DFT results

1. ferric antimonate (FeSbO<sub>4</sub>) [Cmmm]: r2SCAN+rVV10 theoretical energy gap 1.58 eV
2. γ-Ag2WO4 [Fd-3m]: HSE06 hybrid DFT theoretical energy gap 3.29 eV [experiment: band gap = 3.21 eV (powder, diffuse reflectance)]
3. CaTi<sub>2</sub>O<sub>5</sub> [Pmmn]: r2SCAN meta-GGA theoretical energy gap 3.53 eV
4. Ca2CoO2Br2 [P3m1]: r2SCAN+U+rVV10 volume per atom 19.3 A^3/atom
5. W2Pt6In2P [P4/mmm], no spin: r2SCAN meta-GGA E<sub>f</sub> -0.03 eV atom⁻¹
6. CsFeO<sub>2</sub> [I-42d]: r2SCAN meta-GGA largest atom-resolved magnetic moment 3.48 Bohr magnetons, volume magnetization μ<sub>0M</sub> 0.00 T, energetic preference for ferromagnetism over the lowest-lying alternative ordering -488 meV per magnetic atom [experiment: CsFeO2 (Pbca): ordered moment = 3.9 μB (for Fe, neutron powder diffraction)]
7. Na<sub>2</sub>Ni<sub>3</sub>(PO<sub>4</sub>)<sub>2</sub>(OH)<sub>2</sub> [C2/m]: r2SCAN+U volume per atom 10.2 A^3/atom
8. TiWP [P-62m]: DFT (PBE) crystallographic density D<sub>x</sub> 10.06 g cm⁻³, energy relative to the most stable decomposition products 36 meV per atom, E<sub>coh</sub> 6.49 eV atom⁻¹, density of states at the Fermi energy 0.37 per eV per atom
9. α-lithium metagallate [R-3m], spin polarization neglected: r2SCAN+U+rVV10 crystallographic density D<sub>x</sub> 5.18 g cm⁻³ [experiment: LiGaO2 (orthorhombic, class 2mm, Pna21): density = 4.19 g/cm³]
10. Li<sub>2</sub>MgHfO<sub>4</sub> [P2/m]: r2SCAN meta-GGA theoretical energy gap 4.50 eV
11. PdTiF<sub>8</sub> [C2]: HSE06 hybrid DFT theoretical smallest valence-to-conduction band separation at the same k-point 3.67 eV
12. ThGa2 [I41/amd]: r2SCAN meta-GGA net magnetization 0.00 μ_B/atom
13. Rb2PdSb2 [Cmcm], no spin: r2SCAN+rVV10 volume per atom 34.7 A^3/atom
14. Rb2TlSb3 [R3m]: HSEsol net magnetization 0.00 μ_B/atom
15. boron(III) bromide (BBr<sub>3</sub>) [P6<sub>3</sub>/m]: HSE06 hybrid DFT theoretical smallest valence-to-conduction band separation at the same k-point 5.25 eV
16. MnThO [P2<sub>1</sub>/m], spin polarization neglected: r2SCAN+rVV10 volume per atom 17.1 A^3/atom